{"compound": "La3Au3As4", "space_group": "I-43d", "method": "MACE-MPA-0 (machine-learned potential)", "remark": "without LO-TO splitting", "highest-frequency Γ mode without LO–TO splitting [cm^-1]": 174}
{"compound": "cubic ordered Ba0.5Sr0.5Hf0.5Ti0.5O3", "space_group": "#216", "method": "PBEsol", "remark": "without LO-TO splitting", "highest-frequency Γ mode without LO–TO splitting [cm^-1]": 820}
{"compound": "cubic potassium strontium hydride KSrH3", "space_group": "#221", "method": "PBEsol", "remark": "without LO-TO splitting", "highest-frequency Γ mode without LO–TO splitting [cm^-1]": 1279}
{"compound": "PbSnTe2", "space_group": "R-3m", "method": "PET-OMAD-S (machine-learned potential)", "remark": "without LO-TO splitting", "highest-frequency Γ mode without LO–TO splitting [cm^-1]": 109, "experiment": "Pb0.5Sn0.5Te (alloy, cubic rocksalt, Fm-3m): highest zone-centre phonon = 29.04 cm⁻¹ (5 K, inelastic neutron scattering)"}
{"compound": "rhombohedral AgHF2", "space_group": "#166", "method": "PBEsol", "remark": "doubtful; without LO-TO splitting", "highest-frequency Γ mode without LO–TO splitting [cm^-1]": 1578}
{"compound": "rock salt SrS", "system": "+2% [001] uniaxial strain", "method": "PBEsol+D3(BJ)", "remark": "without LO-TO splitting", "highest-frequency Γ mode without LO–TO splitting [cm^-1]": 205, "experiment": "unstrained SrS (Fm-3m): zone-centre TO phonon = 185 cm⁻¹"}
{"compound": "hexagonal ordered Cd0.8Hg0.2S", "space_group": "#186", "method": "PET-OMAD-S (machine-learned potential)", "remark": "without LO-TO splitting", "highest-frequency Γ mode without LO–TO splitting [cm^-1]": 293}
{"compound": "trigonal Cd3H4O5", "space_group": "#164", "method": "MACE-MPA-0+D3(BJ) (machine-learned potential)", "remark": "without LO-TO splitting", "highest-frequency Γ mode without LO–TO splitting [cm^-1]": 3727}
{"compound": "α-BeCl2", "system": "-2% equibiaxial strain in (100)", "method": "rVV10", "remark": "without LO-TO splitting", "highest-frequency Γ mode without LO–TO splitting [cm^-1]": 679}
{"compound": "cubic intermetallic FeZn", "space_group": "#221", "method": "PET-OMat-S (machine-learned potential)", "remark": "without LO-TO splitting", "highest-frequency Γ mode without LO–TO splitting [cm^-1]": 251}
{"compound": "rhombohedral ordered Cd0.25Zn0.75S0.5Se0.5", "space_group": "#160", "system": "-1.2% equibiaxial strain in (11-20)", "method": "r2SCAN", "remark": "without LO-TO splitting", "highest-frequency Γ mode without LO–TO splitting [cm^-1]": 341}
{"compound": "Mg3ZnO4", "space_group": "Pm-3m", "method": "PBE", "remark": "without LO-TO splitting", "highest-frequency Γ mode without LO–TO splitting [cm^-1]": 506}
{"compound": "rhombohedral iridium cobalt silicide IrCo3Si4", "space_group": "#146", "system": "-1% equibiaxial strain in (0001)", "method": "MACE-MPA-0 (machine-learned potential)", "remark": "without LO-TO splitting", "highest-frequency Γ mode without LO–TO splitting [cm^-1]": 419}
{"compound": "RbLaS2", "space_group": "R-3m", "system": "-1% biaxial strain in the (0001) plane", "method": "PET-OMat-S (machine-learned potential)", "remark": "without LO-TO splitting", "highest-frequency Γ mode without LO–TO splitting [cm^-1]": 238}
{"compound": "tetragonal intermetallic FeNi", "space_group": "#123", "system": "same cell size and shape as FePd", "method": "MACE-MPA-0 (machine-learned potential)", "remark": "without LO-TO splitting", "highest-frequency Γ mode without LO–TO splitting [cm^-1]": 151}
{"compound": "tetragonal ordered Ge2.5Sn0.5N4", "space_group": "#82", "method": "PET-MAD-S 1.6 (machine-learned potential)", "remark": "without LO-TO splitting", "highest-frequency Γ mode without LO–TO splitting [cm^-1]": 849}
{"compound": "cubic intermetallic Li2RhGa", "space_group": "#216", "method": "PBEsol", "remark": "without LO-TO splitting", "highest-frequency Γ mode without LO–TO splitting [cm^-1]": 442}
{"compound": "Mg2ZnO3", "space_group": "I4/mmm", "system": "+0.8% uniaxial strain along [100]", "method": "LDA", "remark": "without LO-TO splitting", "highest-frequency Γ mode without LO–TO splitting [cm^-1]": 573}
{"compound": "RuCo2Ni", "space_group": "P4/mmm", "method": "MACE-MPA-0 (machine-learned potential)", "remark": "without LO-TO splitting", "highest-frequency Γ mode without LO–TO splitting [cm^-1]": 211}
{"compound": "tetragonal lead tin titanium oxide PbSnTi2O6", "space_group": "#123", "method": "MACE-MPA-0 (machine-learned potential)", "remark": "without LO-TO splitting", "highest-frequency Γ mode without LO–TO splitting [cm^-1]": 645}
{"compound": "tetragonal tungsten niobium oxide WNbO4", "space_group": "#113", "method": "CHGNet 0.3.0 (machine-learned potential)", "remark": "doubtful: it relaxed to a cell whose proportions differ from the given one's by over 8%; without LO-TO splitting", "highest-frequency Γ mode without LO–TO splitting [cm^-1]": 558}
{"compound": "GaAl6NAs6", "space_group": "Imm2", "method": "PET-OMAD-S+D3(BJ) (machine-learned potential)", "remark": "without LO-TO splitting", "highest-frequency Γ mode without LO–TO splitting [cm^-1]": 480}
{"compound": "perovskite KMgF3", "space_group": "Pm-3m", "method": "PBEsol", "remark": "without LO-TO splitting", "highest-frequency Γ mode without LO–TO splitting [cm^-1]": 469, "experiment": "highest zone-centre phonon = 456.7 cm⁻¹ (single crystal, infrared reflectivity at room temperature)"}
{"compound": "orthorhombic indium aluminum oxide InAlO3", "space_group": "#74", "method": "PBEsol", "remark": "without LO-TO splitting", "highest-frequency Γ mode without LO–TO splitting [cm^-1]": 715}
{"compound": "MnFe5Se6", "space_group": "P-3m1", "method": "MACE-MPA-0 (machine-learned potential)", "remark": "without LO-TO splitting", "highest-frequency Γ mode without LO–TO splitting [cm^-1]": 167}
{"compound": "trigonal Al2InP2As", "space_group": "#156", "method": "LDA", "remark": "without LO-TO splitting", "highest-frequency Γ mode without LO–TO splitting [cm^-1]": 425}
{"compound": "HfNbC2", "space_group": "P4/mmm", "system": "+1.6% biaxial strain in the (100) plane, other dimensions held", "method": "PBE", "remark": "without LO-TO splitting", "highest-frequency Γ mode without LO–TO splitting [cm^-1]": 574}
{"compound": "rhombohedral copper niobium sulfide CuNbS3", "space_group": "#161", "method": "MACE-MPA-0+D3(BJ) (machine-learned potential)", "remark": "without LO-TO splitting", "highest-frequency Γ mode without LO–TO splitting [cm^-1]": 392}
{"compound": "Sb4N3F3", "space_group": "C2/m", "method": "SevenNet-0 (machine-learned potential)", "remark": "without LO-TO splitting", "highest-frequency Γ mode without LO–TO splitting [cm^-1]": 549}
{"compound": "trigonal TiSiC2", "space_group": "#156", "method": "MACE-MPA-0+D3(BJ) (machine-learned potential)", "remark": "without LO-TO splitting", "highest-frequency Γ mode without LO–TO splitting [cm^-1]": 662}
{"compound": "In2TeSe", "space_group": "R3m", "method": "LDA", "remark": "without LO-TO splitting", "highest-frequency Γ mode without LO–TO splitting [cm^-1]": 214}
{"compound": "T2-W5B2Si", "method": "SevenNet-l3i5 (machine-learned potential)", "remark": "without LO-TO splitting", "highest-frequency Γ mode without LO–TO splitting [cm^-1]": 551}